Ga2 Mg1 N4 Si1 (Pmn21) by G0W0@r2SCAN -> theoretical G0W0 band gap to which the spectrum is shifted 4.94 eV, theoretical G₀W₀ gap 4.94 eV
Al1 K1 O4 Si1 (P31c) by HSE06 -> electronic part of the relative permittivity (εel) 2.30, frequency of the softest optical mode at the Brillouin-zone center 23 cm^-1, top of the phonon spectrum at Γ with the LO–TO correction applied 1130 cm^-1
La2 O6 Pd1 Zn1 (P21/c) by r2SCAN -> aa component of the lattice thermal conductivity tensor at 300 K (BTE with r2SCAN force constants) 4.20 W/m·K, r2SCAN lattice thermal conductivity κL in the b direction at 300 K from the phonon Boltzmann equation 3.25 W/m·K, c-axis κ_lat at 300 K from first-principles Boltzmann transport (r²SCAN) 4.28 W/m·K, mean free path above which phonons carry half of the heat at 300 K (Boltzmann transport, r²SCAN) 39.4 nm, directionally averaged lattice thermal conductivity κl at 300 K for a monoisotopic composition (Peierls–Boltzmann equation, r2SCAN) 3.88 W/m·K, four-phonon contribution to the total scattering rate of heat-carrying phonons at 300 K (BTE, r2SCAN) 6.1 %
α-silver gallate by Boltzmann equation in r2SCAN -> fractional contribution of intermode tunnelling to κph at T = 300 K from the phonon Boltzmann equation in r2SCAN 0.73 %, max-to-min anisotropy ratio of the phonon thermal conductivity at 300 K from r²SCAN BTE calculations 1.41, minimum over directions of the lattice thermal conductivity κl at 300 K from r2SCAN Boltzmann transport 20.51 W/m·K, mean fractional phonon linewidth at T = 300 K from r²SCAN Boltzmann transport calculations 1.49 %, average lattice thermal conductivity at 300 K from the Boltzmann transport equation with r2SCAN 23.34 W/m·K, isotropically averaged lattice contribution to the thermal conductivity for a crystallite size of 50 nm at 300 K (DFT, r2SCAN) 12.1 W/m·K
CoSb2O4 (P42/mbc), (100) surface by r2SCAN -> surface energy per unit area 0.43 J/m²
monoclinic zinc tungsten oxide by Boltzmann equation in r2SCAN -> relative coherence contribution to the lattice thermal conductivity at 300 K (r2SCAN) 8.38 %, max-to-min anisotropy ratio of the phonon thermal conductivity at 300 K from r²SCAN BTE calculations 2.47, minimum over directions of the lattice thermal conductivity κl at 300 K from r2SCAN Boltzmann transport 2.60 W/m·K, average frequency-normalised phonon broadening at 300 K at the r2SCAN level 2.5 %, average lattice thermal conductivity at 300 K from the Boltzmann transport equation with r2SCAN 4.38 W/m·K [experiment: thermal conductivity 4.76 W/(m K) (along a, 300 K, steady-state longitudinal heat flow)]
ordered In0.75Ga0.25Sb (P-43m) by HSE06 -> theoretical Eg 0.40 eV
orthorhombic silver aluminium oxide, gap: HSE06, wavelength: 589, thickness: 500 by r2SCAN with independent particles and HSE06's gap, where absorption reaches 1 per μm (remark: by direct transitions alone, 0.47 eV above the indirect gap) -> optical absorption edge taken at α = 1 μm⁻¹ 2.84 eV
Cl1 Gd1 Mo1 O4 (C2/m) by Boltzmann equation in r2SCAN+U -> coherence fraction κC/κL at 300 K (r2SCAN+U, BTE) 16.38 %, mean relative phonon linewidth at 300 K (BTE, r2SCAN+U) 4.26 %
strontium magnesium tantalate (P-3m1) by r2SCAN -> E_form -3.31 eV/atom
cobalt(II) tantalate (P42/mnm) by Boltzmann equation in the hybrid HSE06 (remark: without scattering by spins) -> κL anisotropy (max/min) at 300 K from the HSE06 phonon BTE 1.12, smallest eigenvalue of κ_lat (HSE06, phonon BTE, T = 300 K) 5.90 W/m·K, directionally averaged HSE06 κL at 300 K 6.37 W/m·K
Fe4 O9 Ta2 (Cc) by r2SCAN+U -> atomic volume 11.3 A^3/atom
ZrAsSe (P4/nmm) by r2SCAN -> theoretical Eg 0.00 eV
calcium metavanadate (C2/m) by r2SCAN -> electronic part of the relative permittivity (εel) 3.74, frequency of the softest optical mode at the Brillouin-zone center 113 cm^-1, top of the phonon spectrum at Γ with the LO–TO correction applied 1051 cm^-1
Cu3 K1 Te3 (R-3) by r2SCAN -> atomic volume 27.4 A^3/atom
A-site-ordered perovskite YCu3Mn4O12 by r2SCAN+U -> modulus of rigidity 111 GPa, Young's modulus of elasticity 286 GPa
Ba3 O6 Y2 (I4/mmm) by r2SCAN0 -> atomic volume 18.4 A^3/atom
Ag2 Ge1 Ra1 S4 (I222) by r2SCAN+rVV10 -> ρ 5.50 g cm⁻³, energy above the lowest-energy combination of other phases -29 meV/atom, E_coh 3.94 eV/atom
Co3 Ge2 Mn1 (P-3m1) by r2SCAN -> noncollinear (NCL) energy gain ΔE vs. the lowest collinear (CL) state 0.0 meV per magnetic atom, non-collinear energy gain ΔE at fixed cell and atomic positions 0.0 meV per magnetic atom, energy gain of noncoplanar order over the lowest coplanar or collinear state 0.0 meV per magnetic atom, energy gain ΔE of the lowest spin order identified, collinear or noncollinear, vs. the candidate's own order 0.0 meV per magnetic atom, net magnetisation per magnetic atom with non-collinear spins allowed 1.52 μB, net magnetization μ₀M with unconstrained spin directions 1.01 T
Sr2SiO3Cl2 (I4/m) by r2SCAN -> modulus of rigidity 26 GPa, Young's modulus of elasticity 68 GPa
Ru3 Tc1 (P63/mmc) by r2SCAN -> relative spread of the superconducting gap over the Fermi surface (r2SCAN, with any SOC correction) 49 %, intrinsic London penetration depth from r²SCAN, with any correction for spin-orbit coupling 38 nm, ξ0 (clean limit, r2SCAN + any SOC correction) 219 nm, λep⟨(ħω)²⟩ in r²SCAN, including any correction for spin–orbit coupling 308 meV², ω_log (r2SCAN, with any SOC correction) 23.5 meV, defect-free depairing current density jdp 32 MA/cm²
S2 Sc2 Se1 (Immm) by Boltzmann equation in r2SCAN+rVV10 -> fractional contribution of intermode tunnelling to κph at T = 300 K from the phonon Boltzmann equation in r2SCAN 1.45 %, max-to-min anisotropy ratio of the phonon thermal conductivity at 300 K from r²SCAN BTE calculations 1.76, minimum over directions of the lattice thermal conductivity κl at 300 K from r2SCAN Boltzmann transport 7.62 W/m·K, mean fractional phonon linewidth at T = 300 K from r²SCAN Boltzmann transport calculations 1.32 %, average lattice thermal conductivity at 300 K from the Boltzmann transport equation with r2SCAN 10.46 W/m·K
Cu3 Sb1 Se4 (I-42m) by r2SCAN -> twice the first moment of the Eliashberg function α²F(ω) in r2SCAN 42 meV², r2SCAN logarithmically averaged phonon energy ħω_log 11.0 meV
Ti3SiC2 (P63/mmc), (10-12) surface by r2SCAN+rVV10 -> surface energy per unit area 2.71 J/m²
chalcopyrite copper thiogallate (I-42d) by AMSET without the carriers' screening of phonons (r2SCAN's bands fitted to HSE06's, with spin-orbit coupling) -> fraction of electron scattering due to polar phonons in the pure crystal at 600 K 92 %, n-type power factor anisotropy at 600 K (AMSET, best-axis peak over worst-axis value at the same doping) 1.0, n-type PF_max at 600 K (AMSET, best axis) 6.3 μW/(cm K²), electrical conductivity at an electron concentration of 10¹⁹ cm⁻³ and 600 K (AMSET) 162 S/cm, electron mobility at n = 10¹⁹ cm⁻³ and 600 K (AMSET) 101 cm²/Vs
tetragonal tungsten silicide by r2SCAN -> minimum plasma frequency over polarization directions 2.62 eV, middle principal plasma frequency normalised by the highest 0.89, fraction of incident solar radiation absorbed by a flat surface 57 %, T_vis (daylight, 10 nm thick film) 26 %, LSPR quality factor −ε′/ε″ (λ = 633 nm) 0.00, reflectivity at 633 nm 44 %
Cu2 K1 Nb1 Se4 (Ama2) by r2SCAN -> r2SCAN-calculated ε_inf 5.93
Ba5 Bi3 O1 (I4/mcm) by r2SCAN+rVV10 -> theoretical Eg 0.36 eV
Li3TaO4 (P2/c) by HSE06 -> κph at 300 K along the most thermally conductive direction, from the BTE at the HSE06 level 3.09 W/m·K
Be1 Li1 P1 (P4/nmm) by HSE06 -> lattice thermal conductivity along the a axis at 300 K from the Boltzmann transport equation with HSE06 11.30 W/m·K, HSE06 phonon thermal conductivity in the b direction at 300 K from Boltzmann transport theory 11.30 W/m·K, HSE06 lattice thermal conductivity κ_lat in the c direction at 300 K from the phonon Boltzmann equation 5.29 W/m·K, cutoff MFP giving half of the total lattice thermal conductivity at 300 K by the BTE with the HSE06 hybrid functional 14.0 nm, directionally averaged lattice thermal conductivity κL of the isotopically pure crystal at 300 K from the HSE06 phonon BTE 9.41 W/m·K, 4ph share of the total scattering rate of heat-carrying phonons at 300 K (HSE06 phonon BTE) 13.7 %
CsTlSiS3 (C2/m) by r2SCAN+rVV10, without spin-orbit coupling, over all directions -> conduction-band effective mass 1.18 m_e
potassium bisulfide (P21/m) by Boltzmann equation in r2SCAN -> mean fractional phonon linewidth at T = 300 K from r²SCAN Boltzmann transport calculations 44.59 %